Calculated properties

Experiment gives TlInSe2 (I4/mcm) a smallest direct gap of 1.36 eV (TlSe type, single crystal, forbidden direct transition fit, optical absorption) and a band gap of 1.22 eV (single crystal, 300 K, indirect). With HSE06, we obtain for tetragonal TlInSe2 in I4/mcm a calculated minimum direct band gap of 1.11 eV and a calculated fundamental gap including spin–orbit effects of 0.90 eV.

With HSE06, we obtain for trigonal ScAgPo₂ in P3̄m1, trigonal a calculated minimum direct band gap of 1.25 eV and a calculated fundamental gap including spin–orbit effects of 0.00 eV.

Calculations on monoclinic YAlSe₃ in Pm, monoclinic with HSE06 yield a calculated minimum direct band gap of 2.48 eV and a calculated fundamental gap including spin–orbit effects of 2.36 eV.

Calculations on orthorhombic Y₂CrSbO₇ in Imma, orthorhombic with HSE06 yield a calculated minimum direct band gap of 4.06 eV, a density of 5.86 g/cm³ and a ΔE vs. competing phases of -11 meV/atom.

Calculations on trigonal Na₄Ti₅O₁₂ with HSE06 yield a calculated minimum direct band gap of 4.25 eV.

Experimentally, Bi2GeTe4 (R-3m) has a band gap of 0.18 eV and a band gap of 0.19 eV (trigonal). With HSE06, we obtain for rhombohedral Bi₂GeTe₄ in R3̄m, rhombohedral a calculated minimum direct band gap of 1.09 eV and a calculated fundamental gap including spin–orbit effects of 0.10 eV.

Calculations on tetragonal Rb₃Nb(O₂)₄ in I4̄2m, tetragonal with HSEsol yield a calculated minimum direct band gap of 4.79 eV, a density of 4.04 g/cm³ and a ΔE vs. competing phases of 68 meV/atom.

Experiment gives CdGa2S4 (I-4) a smallest direct gap of 3.25 eV (thiogallate, 300 K, forbidden transition, optical) and a band gap of 3.44 eV. Calculations on defect chalcopyrite CdGa₂S₄ with HSE06 yield a calculated minimum direct band gap of 3.37 eV and a calculated fundamental gap including spin–orbit effects of 3.33 eV.

Calculations on SrYCuTe3 in Cmcm with HSE06 yield a calculated minimum direct band gap of 1.52 eV and a calculated fundamental gap including spin–orbit effects of 0.97 eV.

With HSE06, we obtain for Sr22Nb10O47 in P1 a calculated minimum direct band gap of 4.22 eV.

Calculations on triclinic V₄O₅F₇ in P1, triclinic with HSE06 yield a calculated minimum direct band gap of 2.21 eV.

With HSE06, we obtain for monoclinic Ca₂Ni₃O₈ in C2/m, monoclinic a calculated minimum direct band gap of 2.70 eV.

Calculations on monoclinic Mg₃Co₂O₇ in P2/c, monoclinic with HSE06 yield a calculated minimum direct band gap of 1.56 eV.

When CsBiS2 (P21/c) is measured, the band gap is 1.43 eV (β, CsSbS2 type). With HSE06, we obtain for β-CsBiS₂ a calculated minimum direct band gap of 2.55 eV.

With HSE06, we obtain for tetragonal CaAl₂O₄ in P4₁22, tetragonal a calculated minimum direct band gap of 6.16 eV.

With r²SCAN+U, we obtain for LiBaNi(AsO4)2 in P1 a calculated minimum direct band gap of 0.88 eV.

With r²SCAN+rVV10, we obtain for rhombohedral ordered CdTe₀.₂₅S₀.₇₅ in R3m, rhombohedral a calculated minimum direct band gap of 0.21 eV.

With HSE06, we obtain for monoclinic CaBi₄O₉ in P2/c, monoclinic a calculated minimum direct band gap of 2.37 eV.

Calculations on tetragonal AgZn₂AlSe₄ in I4̄2m, tetragonal with HSE06 yield a calculated minimum direct band gap of 2.26 eV.

Calculations on monoclinic AlNbO₄ in Cm, monoclinic with HSE06 yield a calculated minimum direct band gap of 2.91 eV and a density of 4.27 g/cm³.

In experiments on BaTiO3 (P63/mmc), the density is 5.8 g/cm³ (hexagonal). In experiments on BaTiO3 (tetragonal, P4mm), the smallest direct gap is 3.05 eV (single crystal, 298 K, from k^2 extrapolation, optical absorption edge). With HSE06, we obtain for hexagonal BaTiO₃ in P6₃/mmc, hexagonal a calculated minimum direct band gap of 3.36 eV, a density of 5.92 g/cm³ and a ΔE vs. competing phases of 5 meV/atom.

Calculations on Ca2YBiO6 in R3 with HSE06 yield a calculated minimum direct band gap of 3.94 eV.

Calculations on beta-NaFeO₂ with r²SCAN+U yield a calculated minimum direct band gap of 3.57 eV.

Experimentally, BiNbO4 (P-1) has a band gap of 3.36 eV (powder, diffuse reflectance). Experimentally, BiNbO4 (phase not stated) has a density of 7.297 g/cm³ (from XRD lattice parameters). With HSE06, we obtain for β-BiNbO₄ a calculated minimum direct band gap of 3.97 eV, a density of 7.34 g/cm³ and a ΔE vs. competing phases of 10 meV/atom.

When CdAl2Se4 (I-4) is measured, the band gap is 3.08 eV (13 K, optical energy gap). Calculations on thiogallate-type CdAl₂Se₄ with HSE06 yield a calculated minimum direct band gap of 3.14 eV and a calculated fundamental gap including spin–orbit effects of 3.00 eV.

With HSE06, we obtain for pyrochlore Lu₂Sn₂O₇ a calculated minimum direct band gap of 4.42 eV.

As measured, PbS (Fm-3m) has a band gap of 0.41 eV (powder, diffuse reflectance). As measured, PbS (galena, Fm-3m) has a density of 7.596 g/cm³ (calculated from lattice constants, X-ray cell). As measured, PbS (rocksalt, Fm-3m) has a smallest direct gap of 0.41 eV (300 K, direct). With HSE06+D3, we obtain for orthorhombic PbS in Cmcm, orthorhombic a calculated minimum direct band gap of 1.61 eV, a calculated fundamental gap including spin–orbit effects of 1.21 eV, a density of 8.08 g/cm³ and a ΔE vs. competing phases of 15 meV/atom.

Calculations on kesterite Ag₂ZnSiSe₄ with r2SCAN yield a calculated minimum direct band gap of 1.40 eV.

Calculations on monoclinic GeNb₂O₆ in C2/c, monoclinic with HSE06 yield a calculated minimum direct band gap of 2.95 eV, a density of 5.18 g/cm³ and a ΔE vs. competing phases of 38 meV/atom.

With HSE06, we obtain for orthorhombic TlLa₃O₆ in Cmc2₁, orthorhombic a calculated minimum direct band gap of 3.43 eV, a calculated fundamental gap including spin–orbit effects of 3.30 eV, a density of 7.19 g/cm³ and a ΔE vs. competing phases of 3 meV/atom.

With r2SCAN, we obtain for orthorhombic Co₃V₂O₈ a calculated minimum direct band gap of 1.10 eV.

Calculations on rhombohedral YBiTe₃ in R3m, rhombohedral with HSE06 yield a calculated minimum direct band gap of 1.31 eV and a calculated fundamental gap including spin–orbit effects of 0.00 eV.